Calculated properties

IrCoAl2 [Fm-3m]
functional: PBEsol
formation enthalpy: -0.76 eV/atom

Ge2SnN4 [R3m]
functional: revPBE
theoretical minimum direct energy gap: 1.075 eV

orthorhombic FeS2, uniaxially strained by -0.8% along [001]
functional: PBE
maximum distance from S to its first-shell neighbors: 2.263 Å
mean lateral strain ε_lat: 0.178 %

SnGeSb4Te8 [R-3m]
functional: rVV10
a: 4.399 Å
lattice parameter c: 83.45 Å
ρ_calc: 6.052 g/cm3
avg. NN distance rNN: 3.088 Å

Zr2WMoS8 [P3m1], +0.75% uniaxial strain along [1-100]
functional: GFN1-xTB (tight binding)
remark: doubtful: it relaxed to a cell whose proportions differ from the given one's by over 8%
E_strained − E_unstrained: 0.377 meV/atom
uniaxial stress σ (positive in tension): 0.835 GPa

fluorite-type CoSi2 [Fm-3m]
functional: rVV10
mean atomic volume: 13.0 Å³ per atom
expt.: volume 12.87 Å³/atom (diffraction)

WSbI [P-6m2]
functional: SevenNet-l3i5 (machine-learned potential)
remark: doubtful: it includes the strain energy of another functional's geometry
formation enthalpy: 0.37 eV/atom

cobalt platinum silicide (CoPt3Si4) [I4mm]
functional: PBE
N(E) within ~0.2 eV of EF: 0.192 states/eV per atom

strontium hafnium zirconium oxide (Sr2HfZrO6) [P4/mbm]
functional: MACE-MPA-0 (machine-learned potential)
ω_max(Γ) of the simulation cell: 775.4 cm⁻¹
energy per atom referenced to the I4/m atomic arrangement: 0.309 meV/atom

indium gallium oxide (InGa3O6) [R3], +1% equibiaxial strain in (0001)
functional: LDA
electron effective mass: 0.21 m_e

copper scandium telluride (CuScTe2) [R-3m]
functional: PET-OMAD-S (machine-learned potential)
mean atomic volume: 23.2 Å³ per atom

zirconium titanium silicide (ZrTi3Si4) [Pmm2]
functional: LDA
mean atomic volume: 14.9 Å³ per atom

Ti2TaNi2PdGe3 [Amm2], +0.75% biaxial strain in the (001) plane
functional: PBEsol
remark: doubtful: the average over energy may be far from the value at the Fermi level itself, and can even change the other way
N(E) within ~0.2 eV of EF: 0.533 states/eV per atom

GeSiO4 [Cmmm]
functional: HSEsol
theoretical minimum direct energy gap: 5.068 eV

cadmium tin oxide (CdSnO3) [R32], +1.5% equibiaxial strain in (0001)
functional: PBEsol
lowest ω_opt(Γ) (< 0 if imaginary): 76.41 cm⁻¹

Heusler MnNi2Sn
functional: PBEsol
ρ_calc: 9.127 g/cm3
avg. NN distance rNN: 2.581 Å
a: 5.961 Å
mean bond length between the Sn site and its 8 nearest neighbours: 2.581 Å
expt.: a = 6.052 Å (diffraction)

MnFe2Pd4Pt5 [Pmm2]
functional: PBEsol
maximum distance from Pd to its first-shell neighbors: 2.744 Å

S [P3221], -0.75% equibiaxial strain in (0001)
functional: PET-OMAD-S+D3(BJ) (machine-learned potential)
remark: without LO-TO splitting
highest-frequency Γ mode without LO–TO splitting: 491 cm⁻¹
expt.: unstrained S (orthorhombic (rhombic), Fddd): highest zone-centre phonon 477 cm⁻¹ (100 K, Raman-active Ag internal mode, Raman scattering)

gallium selenide (GaSe), two-dimensional crystal
functional: rSCAN
ionization energy: 6.11 eV

strontium magnesium tungsten oxide (Sr2MgWO6) [P4/mbm]
functional: PBE0
remark: doubtful: it includes the strain energy of another functional's geometry
energy per atom referenced to the I4/m atomic arrangement: 197.0 meV/atom

GaAl7 intermetallic [P4/mmm]
functional: PBE
remark: doubtful
N(E) within ~0.2 eV of EF: 0.374 states/eV per atom

α-LiAlO2 [R-3m], +0.5% uniaxial strain along [0001]
functional: rigid-ion Morse (force field)
mean atomic volume: 8.0 Å³ per atom
expt.: unstrained LiAlO2 (P41212): volume 10.43 Å³/atom (345 K, diffraction)

Ge2ZrTiO6 [Pmm2], at 3 GPa
functional: PBEsol
a: 3.844 Å
b-axis length: 7.623 Å
lattice parameter c: 4.321 Å
ρ_calc: 4.988 g/cm3
avg. NN distance rNN: 1.943 Å

BaMnF4 [Cmc21]
functional: PBE
maximum site-projected spin moment: 4.566 μ_B
expt.: ordered moment 4.8 μB (for Mn, neutron diffraction)

cubic BaSnO3, R3m starting geometry
functional: PBEsol
lowest ω_opt(Γ) (< 0 if imaginary): 126.1 cm⁻¹

Cr3Si-type Nb3Rh, +1.6% equibiaxial strain in (001)
functional: PBEsol
N(E) within ~0.2 eV of EF: 0.781 states/eV per atom
E_strained − E_unstrained: 10.80 meV/atom
average of the two in-plane principal stresses (tension taken as positive): 6.942 GPa

SrCeO3 [P3m1], -3% biaxial strain in the (0001) plane
functional: r2SCAN
E_strained − E_unstrained: 22.70 meV/atom
average of the two in-plane principal stresses (tension taken as positive): -8.237 GPa

magnesium hafnium tin oxide (Mg4HfSnO8) [P2/m]
functional: PBEsol
remark: without LO-TO splitting
highest-frequency Γ mode without LO–TO splitting: 715 cm⁻¹

Al5P3As2 [Imm2]
functional: PBEsol
remark: doubtful
⟨ε∞⟩: 8.773
orientationally averaged refractive index in the long-wavelength limit: 2.962

copper manganese oxide (Cu6MnO4) [P42/nmc]
functional: PBE+U
maximum site-projected spin moment: 4.570 μ_B

SiP, two-dimensional crystal, constrained to the GeP lattice
functional: rev-vdW-DF2
ionization energy: 5.93 eV

YSc2N3 [P-3m1], +1% uniaxial strain along [0001]
functional: PET-OMat-S+D3(BJ) (machine-learned potential)
remark: without LO-TO splitting
highest-frequency Γ mode without LO–TO splitting: 620 cm⁻¹